DFT results

Q: What does r2SCAN give for PdSi24Ta11 (space group C2)?
A: The G is 139 GPa and the modulus of elasticity in tension is 335 GPa.

Task: estimate the HSE06 (on a learned potential's structures, which DFT didn't relax again where its forces were small, with any size correction from that potential's own relaxations, and in HSE06's lattice) result for Al4TiO8 (space group C2/m).
Answer: copper interstitial migration energy along the most favorable pathway (HSE06) 0.073 eV

Task: estimate the r²SCAN+rVV10 result for PtSb2Sr3 (space group Pnma).
Answer: crystal density 6.19 g/cm3, E_compound − E_competing phases 14 meV per atom and energy of cohesion 4.08 eV/atom

Q: What does HISS give for spinel zinc gallate?
A: The calculated HISS band gap is 5.43 eV and the calculated HISS minimum direct gap minus fundamental gap is 0.23 eV.

Task: estimate the r²SCAN+rVV10 result for Zn2P2S6 (space group C2/m).
Answer: G 21 GPa and modulus of elasticity in tension 52 GPa

Experiment gives HfGe2 (Cmcm) a volume of 18.03 Å³/atom (diffraction).
Q: What does r²SCAN+rVV10 give for HfGe2 (space group Cmcm)?
A: The volume per atom is 18 Å³ per atom.

Task: estimate the r²SCAN+U result for LiO4Ti2 (space group P2/m).
Answer: bulk modulus K 92 GPa

Task: estimate the HSE06 result for Cd2Hg2Te5Zn (space group Cm).
Answer: calculated minimum direct energy gap 0.95 eV and calculated band gap with SOC 0.66 eV

Task: estimate the r²SCAN, against HSE06's band edges result for V on P's site in BeP2 (space group C2/c).
Answer: depth of the donor charge transition level from the CBM 0.73 eV and distance of the deepest charge transition level from the closer band edge 0.73 eV

Q: What does r2SCAN give for the (11-20) surface of NiAs-type IrSn (space group P63/mmc)?
A: The work function φ is 4.7 eV.

Task: estimate the r²SCANh result for Ag16BiCa7Se16 (space group P-3m1).
Answer: crystal density 6.18 g/cm3 and E_compound − E_competing phases 35 meV per atom

Q: What does a hybrid's calculation of manganese's light (HSE06 ΔSCF on r²SCAN+U's structure, scaled to measurement) give for Mg4Se5Zn (space group R3m)?
A: The Mn²⁺ emission energy is 2.206 eV.

As measured, MgGeN2 (Pna21) has a band gap of 4.28 eV (film, optical transmittance).
Q: What does G₀W₀@r²SCAN give for orthorhombic magnesium germanium nitride (space group Pna21) (against: GaN)?
A: The calculated E_g^QP (G₀W₀) is 4.63 eV.

Task: estimate the r²SCAN+rVV10 result for BCuHg2S4 (space group I-42m).
Answer: crystal density 6.53 g/cm3, E_compound − E_competing phases 78 meV per atom and energy of cohesion 3.30 eV/atom

Q: What does r2SCAN give for the (10-13) surface of Sc2Fe3Si (space group P63/mmc)?
A: The E_surf is 2.1 J m⁻².

Q: What does r2SCAN give for Sn11OsO24 (space group Pmmm)?
A: The crystal density is 7.23 g/cm3, the E_compound − E_competing phases is 10 meV per atom and the energy of cohesion is 4.91 eV/atom.

Task: estimate the HSE06 result for BaZnO2 (space group P3121).
Answer: total magnetic moment per atom 0.0 Bohr magnetons per atom

Q: What does HSE06 give for BaOTeZn (space group P63mc)?
A: The calculated minimum direct energy gap is 3.05 eV and the calculated band gap with SOC is 2.77 eV.

Task: estimate the r2SCAN result for GdIO4Sb2 (space group P4/mmm).
Answer: max. atomic moment 6.88 Bohr magnetons, saturation magnetization 0.00 T and E(lowest non-FM order) − E(FM) -1 meV per magnetic atom

Q: What does r2SCAN give for Y5Pd2Cd (space group I4/mcm) (remark: the magnetic order is undecided)?
A: The total magnetic moment per atom is 0.1 Bohr magnetons per atom.

Q: What does HSE06 give for chalcopyrite As2BeSn?
A: The volume per atom is 22 Å³ per atom.

Task: estimate the r2SCAN result for anilite (Cu7S4).
Answer: bulk modulus K 90 GPa

Task: estimate the r²SCAN+rVV10, averaged at 300 K result for B2F2O3Sn (space group P31m).
Answer: average hole effective mass 1.74 mₑ

Q: What does r²SCAN+rVV10 give for the (100) facet of Mg3Y4Zn (space group P4/mmm)?
A: The E_surf is 1.2 J m⁻².

Task: estimate the r2SCAN result for Ir5Mo (space group Cmmm).
Answer: G 221 GPa and modulus of elasticity in tension 551 GPa

Task: estimate the r2SCAN result for the (103) surface of Gd2CuO4 (space group I4/mmm).
Answer: E_surf 1.1 J m⁻²

Q: What does r²SCAN with the RPA's correction give for Ho2NiSi3 (space group Fmmm)?
A: The average vacancy-set energy with RPA correction is 2.35 eV.

Experimentally, AgCuS4SnZn (I-4) has a band gap of 1.57 eV (film, reflectance).
Task: estimate the HSE06 result for AgCuS4SnZn (space group I-4).
Answer: calculated minimum direct energy gap 1.35 eV and calculated band gap with SOC 1.35 eV

Task: estimate the r²SCAN+rVV10 result for the (11-3) surface of YCu2Ga3 (space group C2/m).
Answer: E_surf 1.3 J m⁻²

Q: What does r2SCAN give for the Co interstitial (Co_i) in Rh5W (space group Cmmm)?
A: The single-atom cobalt binding energy in the host is -4.08 eV, the relaxation volume Ω_rel of an interstitial cobalt atom is 19.4 Å³ and the change in total magnetization of the cell upon insertion of one Co atom is 1.75 Bohr magnetons.

Q: What does PBEsol give for the (311) facet of Heusler InNi2Ti (no spin)?
A: The work function φ is 4.1 eV.

Task: estimate the r2SCAN result for the Be interstitial (Be_i) in Au2Pd5Ta (space group I4/mmm).
Answer: single-atom beryllium binding energy in the host -0.45 eV, relaxation volume Ω_rel of an interstitial beryllium atom 11.8 Å³ and change in total magnetization of the cell upon insertion of one Be atom 0.00 Bohr magnetons